First-principles data

BiIn2Au3 (Cmcm); SevenNet-l3i5 (machine-learned potential); cell volume per atom 24 Å3/atom
K4Rb8As3P (Imm2); DFT (PBEsol); cell volume per atom 39 Å3/atom
NbV2Ru6Zn3 (Immm); r2SCAN meta-GGA; cell volume per atom 14 Å3/atom
SrCaMg2Co2Ga4 (P4/mmm); MACE-MPA-0 (machine-learned potential); cell volume per atom 21 Å3/atom
Zn3Se2Te (P31m); MACE-MPA-0 (machine-learned potential); cell volume per atom 26 Å3/atom
Ga2Sr3P4 (C2/c); HSE06 hybrid DFT; cell volume per atom 25 Å3/atom
W5MoAl2 (P-4m2); r2SCAN meta-GGA; cell volume per atom 15 Å3/atom
Ir4Al (I4/m); optPBE-vdW; cell volume per atom 15 Å3/atom
Zn2Sn2P3Sb (P1); DFT (PBEsol); cell volume per atom 24 Å3/atom
CoPtFe5Mn (Amm2); r2SCAN meta-GGA; cell volume per atom 12 Å3/atom
Pd2LiAu4 (Immm); PET-MAD-S 1.6 (machine-learned potential); cell volume per atom 16 Å3/atom
Nb2NiS4Se2 (C2/m); r2SCAN+D3(BJ); cell volume per atom 20 Å3/atom
IrRuZrSc (Imm2); PET-OMat-S (machine-learned potential); cell volume per atom 17 Å3/atom
GaLa3B (C2/m); r2SCAN meta-GGA (remark: doubtful: a reported test of magnetic order or of stability may not show what is said of it); cell volume per atom 27 Å3/atom
BiCdRbCl6 (P312); HSE06 hybrid DFT; cell volume per atom 34 Å3/atom
W2ZrHf3Si6C12 (P31m); DFT (PBEsol); cell volume per atom 12 Å3/atom
Ba2RbCsAsSb (P4mm); DFT (PBEsol); cell volume per atom 46 Å3/atom
Cu4Pt6WMo (I4/mmm); r2SCAN meta-GGA; cell volume per atom 14 Å3/atom
Pd3Si4 (C2/m); r2SCAN meta-GGA; cell volume per atom 16 Å3/atom
V6PdPtSi2Ge2 (Pm); PET-OMat-S (machine-learned potential); cell volume per atom 14 Å3/atom
Sn2Li4S5O (Cm); DFT (PBEsol); cell volume per atom 20 Å3/atom
Gd2O3 (C2/m); DFT (PBEsol); cell volume per atom 14 Å3/atom [experiment: Gd2O3 (Ia-3): volume = 15.80 Å³/atom (293 K, diffraction)]
Ni6PtPd3Co6 (Fmm2); DFT (PBEsol); cell volume per atom 12 Å3/atom
AuPd2Hf (P4/mmm); DFT (PBEsol); cell volume per atom 17 Å3/atom
ScY5P2As3Sb (Cm); PET-OMat-S (machine-learned potential); cell volume per atom 24 Å3/atom
Au8Sb (I4/mmm); SevenNet-l3i5 (machine-learned potential); cell volume per atom 19 Å3/atom
YIn2N3 (Immm); DFT (PBEsol); cell volume per atom 13 Å3/atom
W3Ta2 (P4/mmm); PET-OMAD-S (machine-learned potential); cell volume per atom 16 Å3/atom
Ta6VHf2C6 (Immm); r2SCAN meta-GGA; cell volume per atom 13 Å3/atom
Ag3AuMg (Cmcm); DFT (PBEsol); cell volume per atom 17 Å3/atom
ZnMgCu2P4O14 (C2); MACE-MPA-0 (machine-learned potential); cell volume per atom 11 Å3/atom
V2TiBaO8 (C2/m); DFT (PBEsol); cell volume per atom 15 Å3/atom